DFT results

* PtCuAl<sub>2</sub> (space group P-6m2): vdW-DF-C09 (remark: without LO-TO splitting) highest Γ-point phonon frequency 341 cm^-1
* Sr<sub>2</sub>ZnN<sub>2</sub> (space group I4/mmm), biaxial ε<sub>∥</sub> = +0.75%, (001) plane: RPBE conduction-band effective mass 0.35 m0
* TiNiSi (space group F-43m): DFT (PBEsol) volume 14.0 Å3/atom [measured: TiNiSi (Pnma): volume = 13.19 Å³/atom (diffraction)]
* NaZn<sub>3</sub> (space group Pm-3m): PET-OMAD-S (machine-learned potential) G<sub>Hill</sub> 23.03 GPa, VRH Young's modulus 55.98 GPa, single-crystal elastic constant C11 51.92 GPa, single-crystal elastic constant C12 23.25 GPa, single-crystal elastic constant C44 31.64 GPa, ν<sub>H</sub> 0.215
* ZnTe (space group F-43m), at 2 GPa: PET-OMAD-S (machine-learned potential) polycrystalline longitudinal elastic wave velocity v<sub>l</sub> 3.864 km/s, polycrystalline shear wave velocity 1.979 km/s, Debye temperature from elastic constants 220.1 K [measured: ZnTe (F-43m) at ambient pressure: longitudinal speed of sound = 3.8 km/s (298 K); ZnTe (zincblende, F-43m) at ambient pressure: Debye temperature = 223 K (from elastic constants, low-temperature limit)]
* zircon-type LuPO4 (space group I41/amd): DFT (r2SCAN) conduction-band effective mass 0.47 m0
* B1 thallium chloride: PET-OMAD-S (machine-learned potential) G<sub>Hill</sub> 6.09 GPa, VRH Young's modulus 16.77 GPa, single-crystal elastic constant C11 49.89 GPa, single-crystal elastic constant C12 9.02 GPa, single-crystal elastic constant C44 1.85 GPa, ν<sub>H</sub> 0.377 [measured: TlCl (CsCl type, Pm-3m): shear modulus = 9.43 GPa (298 K, Hill average from single-crystal constants, ultrasonic pulse), Poisson's ratio = 0.33 (300 K, Hill average from single-crystal constants, ultrasonic pulse); TlCl (Pm-3m): Young's modulus = 24 GPa]
* hexagonal diamond silicon, pressurized to 8 GPa: SCC-DFTB (tight binding) volume 19.0 Å3/atom [measured: Si (Fd-3m) at ambient pressure: volume = 20.02 Å³/atom (300 K, diffraction)]
* ordered PtTe<sub>0.5</sub>S<sub>0.5</sub> (space group Fmmm): PET-OMAD-S (machine-learned potential) G<sub>Hill</sub> 19.17 GPa, VRH Young's modulus 53.96 GPa, max. Γ phonon freq. (computed cell) 337.7 cm^-1, ν<sub>H</sub> 0.408, polycrystalline longitudinal elastic wave velocity v<sub>l</sub> 3.453 km/s, polycrystalline shear wave velocity 1.363 km/s
* rock-salt KBr (space group Fm-3m): HSEsol theoretical energy band gap 5.57 eV [measured: band gap = 7.4 eV (rock salt, mostly low-temperature values)]
* Mg<sub>2</sub>PI (space group R-3m): DFT (PBEsol) (remark: without LO-TO splitting) highest Γ-point phonon frequency 304 cm^-1
* zinc silicon nitride (space group P3m1), biaxial ε<sub>∥</sub> = -1%, (0001) plane: PET-OMat-S (machine-learned potential) volume 10.6 Å3/atom